Computed values

monoclinic Ce1 O6 Ti2 [No. 12]; a learned potential, at 300 K with vibrations, on a structure that the potential relaxed and DFT didn't; finite-temperature volume V at 300 K (MLIP, vibrations included): 12.33 Å³/atom [experiment: Ce1 O6 Ti2 (C2/c): volume = 12.28 Å³/atom (diffraction)]
trigonal Cu1 I1 Te1 Zn1 [No. 156]; r²SCAN with spin-orbit coupling; uniaxial spin fraction at the CB edge (r2SCAN): 50 %; spin splitting at the bottom of the conduction band with the r2SCAN meta-GGA: 0.000 meV; spin splitting at the top of the valence band with the r2SCAN meta-GGA: 1 meV; Δ_SO (r2SCAN+SOC): 0.465 eV; r2SCAN k-linear spin-splitting coefficient at the CBM: 0.25 eV Å
cubic I6 Na1 Rb2 Sc1 [No. 225]; r²SCAN+rVV10; ΔH_f: -1.5 eV/atom
trigonal Cu1 I2 Po1 Sb1 [No. 156]; HSE06+D3; net magnetization: 0.0 Bohr magnetons per atom
trigonal Pb3 Se2 Te1 [No. 164]; r²SCAN+rVV10; minimum optical vibrational frequency: 38 cm⁻¹; highest Γ-point phonon frequency including LO–TO splitting: 146 cm⁻¹
trigonal Ce1 Cl6 Li2 [No. 162]; HSE06; calculated energy gap: 3.2 eV
orthorhombic AcF3 (actinium trifluoride) [No. 59]; PBEsol, of the electrons alone, at long wavelengths; refr. index: 1.746; refractive index anisotropy (Δn): 0.022
orthorhombic I1 In3 P2 S1 [No. 31]; r²SCAN+rVV10; mean atomic volume: 29 Å³/atom
CaZrO3 [R3c]; r2SCAN; ΔH_f: -3.6 eV/atom [experiment: CaZrO3 (Pnma): formation enthalpy = -1766.9 kJ/mol (298 K)]
monoclinic TlAuCl4 (thallium tetrachloroaurate) [No. 12]; r²SCAN+rVV10; net magnetization: 0.0 Bohr magnetons per atom
monoclinic Hf1 K4 O6 Ti1 [No. 8]; HSE06; calculated direct band gap: 5.43 eV; calculated band gap with SOC: 5.39 eV
trigonal Bi2 Po2 Te1 [No. 164]; r²SCAN+D4; volumetric mass density: 8.63 g/cm^3; ΔE vs. competing phases: -9 meV/atom
lime (calcia); r²SCAN+rVV10; net magnetization: 0.0 Bohr magnetons per atom
tetragonal Ba2 Bi3 K3 [No. 121]; r²SCAN+rVV10; calculated energy gap: 0.3 eV
monoclinic Na3VO4 (trisodium vanadate) [No. 5]; r2SCAN; ΔH_f: -2.3 eV/atom [experiment: Na3VO4 (phase not stated): formation enthalpy = -420 kcal/mol (298 K)]
LiBO2 [Pca21]; r2SCAN; net magnetization: 0.0 Bohr magnetons per atom
orthorhombic B2 Ni1 W2 [No. 71]; r²SCAN, from the optical spectrum; plasma frequency ω_p of the free electrons: 3.51 eV
orthorhombic Ge1 O4 Ti1 [No. 31]; r2SCAN (remark: without LO-TO splitting); highest phonon wavenumber at q = 0 (without LO–TO splitting): 836 cm⁻¹
rhombohedral CuSe2 (copper diselenide) [No. 166]; r2SCAN; ΔH_f: -0.1 eV/atom [experiment: CuSe2 (phase not stated): formation enthalpy = -10.3 kcal/mol, or -0.149 eV/atom (298 K)]
trigonal Au3 Rb1 Se2 [No. 164]; DD-r²SCANH with spin-orbit coupling; calculated energy gap: 2.1 eV
tetragonal Ag5 Hg1 In1 Pd1 [No. 123]; PBEsol, quasi-harmonic to first order; average linear thermal expansion coefficient at 300 K (PBEsol): 18.5 10⁻⁶/K; average Grüneisen parameter at 300 K (PBEsol): 2.73; thermal pressure coefficient αK_T at 300 K (PBEsol): 6.45 MPa/K
hexagonal Ir3 P2 Si1 Y3 [No. 189]; PBEsol; resistivity of a square wire of width 8 nm at 300 K: 17.6 μΩ-cm
monoclinic K2Pd(CN)4 (potassium tetracyanopalladate) [No. 12]; HSE06; calculated energy gap: 5.6 eV
NaPtP [P-6m2]; r2SCAN; net magnetization: 0.0 Bohr magnetons per atom